Computed values

Formula; Space group; Case; expt.; Theory; Remark; Computed bandgap [eV]
HfIrNiZr; F-43m, cubic; -; -; r2SCAN meta-GGA; -; 0.0
(11-20)-oriented Al2B2P3Sb surface; R3m, rhombohedral; slab thickness = 7.3 Å; -; HLE17; -; 1.2
Heusler HfPd2Sn; Fm-3m; (110) surface, 9.2 Å film; -; HISS; -; 0.0
AgCl6Rb2Rh; -; film, in (10-10) orientation,, around 12 Å in thickness, indices relative to the ordered structure's axes, outermost Rb exchanged for Na; -; HISS; -; 3.6
CuMoRu5W; Amm2, orthorhombic; -; -; HSE06 hybrid DFT; -; 0.0
SrMgAu2Ge2; P-3m1; (11-20) surface, 11.1 Å film; -; HSE06 hybrid DFT; -; 0.0
(0001)-oriented Ag3Mg surface; P6_3/mmc, hexagonal; slab thickness = 4.7 Å; -; AM05; -; 0.0
(11-20)-oriented Cl6InRbSn surface; P312, trigonal; slab thickness = 10.6 Å; -; HISS; -; 4.6
As2Nb5Si; I4/mcm, tetragonal; -; -; TM; -; 0.0
(11-20)-oriented C3Ca3Se surface; P-6m2, hexagonal; slab thickness = 4.0 Å; -; HSE06 hybrid DFT; -; 1.5
(100)-oriented Ag8In2Sn surface; C2/m, monoclinic; slab thickness = 14.3 Å; -; HSE06 hybrid DFT; -; 0.0
AgCr2S4; C2/m, monoclinic; -; -; HSE03; -; 0.0
(010)-oriented Ba2Sb4Sn2Sr surface; C2/m, monoclinic; slab thickness = 8.0 Å; -; r2SCAN+rVV10; -; 0.0
TiS2; P63mc; sheet, 2 layers; TiS2 (P-3m1): band gap = 1.0 eV (film, 1 layer, ARPES); rVV10; doubtful: the gap is so narrow that the bands may be crossed or inverted; 0.1
Au2InLu2; P4/mbm, tetragonal; -; -; HSE06 hybrid DFT; -; 0.0
CoAu5; P4/mmm; (110) surface, 8.1 Å film; -; HSE12s; -; 0.0
Pd3Te4; C2/m, monoclinic; -; Pd1.5Te2 (alloy): band gap = 0 eV (a metal, no gap); SCAN+rVV10; -; 0.0
(10-10)-oriented BHf4In2N surface; P-3m1, trigonal; slab thickness = 8.6 Å; -; HSE06 hybrid DFT; -; 0.0
(010)-oriented AsSb5Y6 surface; C2/m, monoclinic; slab thickness = 19.3 Å; -; DFT (PBEsol); -; 0.0
(10-10)-oriented Bi2MgZr6 surface; P-62m, hexagonal; slab thickness = 6.7 Å; -; DFT-LDA; -; 0.0
Al6RuSi2; P-62m, hexagonal; -; -; HISS; -; 0.0
ScSe4Te; C2/m, monoclinic; -; -; HSE06+D3(BJ); -; 0.0
(100)-oriented BaPRu surface; P4/nmm, tetragonal; slab thickness = 4.0 Å; -; r2SCAN meta-GGA; -; 0.0
(11-20)-oriented AlPt2Y surface; R-3m, rhombohedral; slab thickness = 8.7 Å; -; HSEsol; -; 0.0
Ta2NbCo9; R-3m; (0001) surface, 12.3 Å film; -; PBEsol+DMFT; -; 0.0
NTh; -; film, in (001) orientation,, ~13 Å thick, outermost Th replaced by Sc; -; HISS; -; 0.0
(010)-oriented BS2Se3Y6 surface; C2/m, monoclinic; slab thickness = 5.9 Å; -; HSE06 hybrid DFT; -; 0.0
(110)-oriented Pd4VW surface; P4/mmm, tetragonal; slab thickness = 3.9 Å; -; HSE06 hybrid DFT; -; 0.0
(010)-oriented Si surface; P2_1/m, monoclinic; 7.7 Å thick hydrogen-passivated film; bulk Si (α): band gap = 1.1 eV; HSE06 hybrid DFT; -; 2.7
AlGa4NP4; P1; -; -; PBE0; -; 3.0
BaAu5; P6/mmm; (10-10) surface, 4.0 Å film; bulk BaAu5 (P6/mmm): band gap = 0 eV (a metal, no gap); HSE06 hybrid DFT; -; 0.0
BiIn3S6; P21/m; (010) surface, 5.8 Å film; -; DFT (PBEsol); -; 0.6